Compound  Space group  Case  Method  Remark  Result  experiment
PbSr4Te4Se  No. 160  -  HSE06+D3  -  atomic volume 33.6 Å³/atom  -
hafnium tantalum nitride (HfTaN3)  No. 62  -  DFT-r2SCAN  -  K0 282 GPa  -
C26H22O2N6S16  No. 2  -  G0W0 with the Bethe-Salpeter equation (from r²SCAN)  estimated for the indirect exciton, with the direct one at 1.87 eV  computed optical gap E_opt from G_0W_0 plus the Bethe-Salpeter equation 1.51 eV  -
lutetium manganese oxide (LuMnO3)  No. 62  -  DFT-r2SCAN  -  K0 182 GPa  -
chromium arsenide (CrAs)  No. 129  -  DFT-r2SCAN  -  mass density 6.30 g/cc; formation energy ΔEcp relative to the most competing phases 118 meV atom⁻¹; cohesive energy (E_coh) 3.46 eV/atom; Fermi-level density of states 0.31 per eV per atom  CrAs (B31 (MnP type), Pnma): density 6.81 g/cm³
Cu-In-Al-Bi compound Cu3InAlBi3  No. 2  -  r²SCAN+rVV10  -  atomic volume 23.8 Å³/atom  -
AlLiHO  No. 6  without spin polarization  r²SCAN+rVV10  -  atomic volume 9.6 Å³/atom  -
nickel germanide (Ni9Ge)  No. 2  -  DFT-r2SCAN  -  computed band gap 0.00 eV  -
ZnHfRuO6  P-31c  -  DFT-r2SCAN  -  mass density 7.29 g/cc; formation energy ΔEcp relative to the most competing phases 126 meV atom⁻¹; cohesive energy (E_coh) 5.38 eV/atom; Fermi-level density of states 0.33 per eV per atom  -
Ge2MoO7  No. 14  -  r²SCAN+rVV10  -  atomic volume 10.2 Å³/atom  -
chromium cobalt phosphide (Cr5Co3P4)  No. 6  -  DFT-r2SCAN  -  largest atom-resolved magnetic moment 2.80 Bohr magnetons; magnetization 0.00 T; unsigned degree of spin polarisation at EF 0.00 %; E(lowest non-FM order) − E(FM) -155 meV per magnetic atom  -
Sc3B4C(13-4) slab  No. 12  -  DFT-r2SCAN  -  work function φ 3.71 eV  -
fct PtCo  -  double counting: fixed, kelvin: 600  PBEsol+DMFT at 600 K with a fixed double counting  -  DMFT magnetic-ion character of the band-edge states (lesser of the two edge values, 0 if there is no gap or a broad band defines it) 0.00 %; site-averaged persistent magnetic moment μ_Co in DMFT 1.40 Bohr magnetons  -
cobalt vanadium oxide (CoV2O5)  No. 15  -  r²SCAN+U  -  computed Eg^dir 1.09 eV  -
chromium manganese aluminum silicide (CrMnAlSi3)  No. 38  -  DFT-r2SCAN  -  G-modulus 167 GPa; Young's modulus E 391 GPa  -
silver beryllium aluminum sulfide (AgBe2AlS4)  No. 7  -  r²SCANh  -  computed Eg^dir 4.21 eV; computed E_gap with SO coupling 4.15 eV; mass density 3.33 g/cc; formation energy ΔEcp relative to the most competing phases 51 meV atom⁻¹  -
zirconium tungsten nitride (ZrWN2)  No. 62  -  r²SCAN, harmonic  -  softest optical mode frequency at the Γ point (r2SCAN, negative for an unstable mode) 97 1/cm; frequency of the top phonon branch at Γ at the r2SCAN level, ignoring LO-TO splitting 676 1/cm; lowest cell-doubling phonon frequency (r2SCAN, negative if imaginary) 45 1/cm; frequency of the leading phonon instability in r²SCAN (negative, 0 if no mode is unstable) 0 1/cm; r²SCAN maximum phonon frequency ω_max 679 1/cm; r²SCAN mean phonon frequency 348 1/cm  -
palladium niobium oxide (PdNbO4)  No. 13  -  DFT-r2SCAN  the magnetic order is undecided  largest atom-resolved magnetic moment 0.35 Bohr magnetons; magnetization 0.00 T; unsigned degree of spin polarisation at EF 0.00 %; E(lowest non-FM order) − E(FM) -2 meV per magnetic atom  -
barium strontium oxide (BaSr2O3)  No. 164  (10-11) slab  DFT-r2SCAN  -  surface energy σ 0.70 J/m^2  -
NbMn2  P63/mmc  -  r²SCAN+rVV10  -  formation energy from the elements -0.07 eV/atom  formation enthalpy -45.04 kJ/mol (C14 Laves, MgZn2-type, 298 K, drop isoperibolic calorimetry in Ni bath)
gadolinium magnesium oxide (Gd2MgO4)  No. 62  -  DFT-r2SCAN  the magnetic order is undecided  net spin moment 0.00 μB/atom  -
KNaMo2O6  P4/mmm  -  DFT-HSE06  -  computed band gap 0.00 eV  -
TiNb2O4  P1  -  r²SCAN+U  -  largest atom-resolved magnetic moment 0.69 Bohr magnetons; magnetization 0.03 T; unsigned degree of spin polarisation at EF 1 %  -
CrWF6  R32  (0001) surface  r²SCAN+U  -  surface energy σ 1.07 J/m^2  -